Calculated properties

We ran rev-vdW-DF2 on Cu12Sb4S13 (I-43m) and found that its formation energy from the elements is -0.27 eV per atom. Measurements on Cu12Sb4S13 (I-43m) find a formation enthalpy of -929.8 kJ/mol (powder, 298 K, EMF with a Cu+ solid electrolyte).